DFT results

r2SCAN+rVV10 run on rhombohedral Co3GeSi4 (space group #146) finished: enthalpy of formation = 0.10 eV per atom
PBEsol run on wurtzite AlSb (space group P63mc), -1% biaxial strain in the (10-10) plane finished: strain energy = 2.197 meV atom⁻¹, mean in-plane stress (negative in compression) = -1.107 GPa
EAM (force field) run on C15 TiCo2, +1.5% [001] uniaxial strain finished: V/N = 13.2 Å3/atom [expt.: unstrained TiCo2 (Fd-3m): volume 12.55 Å³/atom (diffraction)]
RPBE run on cubic In4Sb3As (space group #215) finished: bulk modulus B0 = 36 GPa
revPBE+D3(BJ) run on trigonal Cd4Hg2SeS5 (space group #156), +4.5% (11-20) biaxial strain, out-of-plane dimension fixed (remark: doubtful: so small a gap may close between the k-points) finished: theoretical bandgap energy = 0.08 eV
RPBE run on orthorhombic Sc3InN4 (space group #65) finished: theoretical bandgap energy = 0.82 eV
PBE+D3(BJ) run on monoclinic CuSbBr2I2 (space group #10), at a pressure of 1.5 GPa (remark: doubtful: the gap is so narrow that the bands may be inverted) finished: hole effective mass mh* harmonically averaged over directions = 0.820 mₑ
PBE run on tetragonal La2ZnMo3O10 (space group #119) finished: V/N = 13.1 Å3/atom
PBE run on trigonal Al2AsSb (space group #156) finished: elastic tensor component C33 = 120.9 GPa, elastic tensor component C44 = 26.23 GPa
PBE run on rhombohedral Mg2Cd4ZnS7 (space group #166), +1% equibiaxial strain in (0001) finished: cell length a = 3.828 angstrom, lattice parameter c = 64.81 angstrom, D_calc = 4.773 g/cm3, mean NN distance = 2.677 angstrom, shortest Cd nearest-neighbour distance = 2.730 angstrom, longest Cd–X distance (X = first-shell neighbor) = 2.750 angstrom
PBE0@PBE run on trigonal CdZn3Te4 (space group #156), -1.2% equibiaxial strain in (0001) finished: theoretical direct gap Eg,dir = 2.506 eV
rVV10 run on cubic In4Sb3N (space group #215) finished: V/N = 30.8 Å3/atom
PBE run on orthorhombic PtPdSi2 (space group #26), +1.5% [010] uniaxial strain finished: cell length a = 3.524 angstrom, b lattice parameter = 6.171 angstrom, lattice parameter c = 5.621 angstrom, D_calc = 9.717 g/cm3, mean NN distance = 2.451 angstrom, shortest Si nearest-neighbour distance = 2.430 angstrom
PBEsol run on orthorhombic aluminum tantalate (space group #65), +1% equibiaxial strain in (100) finished: V/N = 10.5 Å3/atom [expt.: unstrained AlTaO4 (C2/m): volume 11.73 Å³/atom (diffraction)]
r2SCAN run on GaAlP2 (space group P3m1), -1% uniaxial strain along [11-20] finished: V/N = 20.3 Å3/atom
MACE-MPA-0 (machine-learned potential) run on trigonal AgPd2AuSn2 (space group #156) finished: lowest zone-center optical phonon frequency (negative if imaginary) = 49.75 cm^-1
PBEsol run on Ga3BIn (space group Pm-3m) finished: enthalpy of formation = 0.38 eV per atom
PBEsol run on tetragonal Na4MnN2S (space group #123) finished: electronic density of states near the Fermi level (within about 0.2 eV) = 0.233 states/eV per atom
MACE-MPA-0 (machine-learned potential) run on hexagonal zinc telluride (space group #181), +1.5% equibiaxial strain in (0001) finished: V/N = 27.0 Å3/atom [expt.: unstrained ZnTe (F-43m): volume 28.22 Å³/atom (diffraction)]
PBE+SOC run on rhombohedral Nb4VC5 (space group #166), at a pressure of 4 GPa finished: electronic density of states near the Fermi level (within about 0.2 eV) = 0.419 states/eV per atom
SevenNet-l3i5 (machine-learned potential) run on cubic TaNbCr4 (space group #216), +1% equibiaxial strain in (001) finished: V/N = 14.1 Å3/atom
GW (G0W0 from PBE) run on rock-salt silver bromide (space group #225), at a pressure of 1 GPa finished: theoretical direct gap Eg,dir = 3.749 eV [expt.: AgBr (phase not stated) at ambient pressure: smallest direct gap 4.44 eV (4.2 K, exciton peak plus binding energy, optical absorption)]
PBE+D3(BJ) run on trigonal Mo2ReS6 (space group #156), +1.5% equibiaxial strain in (0001) finished: cell length a = 3.206 angstrom, lattice parameter c = 17.66 angstrom, D_calc = 6.027 g/cm3, mean NN distance = 2.403 angstrom, shortest Re nearest-neighbour distance = 2.386 angstrom, longest Re–X distance (X = first-shell neighbor) = 2.391 angstrom
r2SCAN run on trigonal Pd5NiTe6 (space group #164), in the Cr5NiTe6 lattice finished: electronic density of states near the Fermi level (within about 0.4 eV) = 0.577 states/eV per atom